Simulation summary

Au4Pd6LaBa (space group Immm, no. 71) by HISS -> calculated E_g 0.00 eV
Mo2HfC3 (space group P-3m1, no. 164) by vdW-DF2 -> near-Fermi-level density of states (DOS, window half-width ≈ 0.2 eV) 0.546 states/eV per atom
CuPS3 (space group P4_2/mnm, no. 136) by TASK -> calculated smallest direct gap 1.784 eV [measured: band gap = 2.2 eV (298 K, UV-vis diffuse reflectance)]
orthorhombic GaLaO3 by DD-PBE0 -> calculated smallest direct gap 6.014 eV [measured: band gap = 4.4 eV]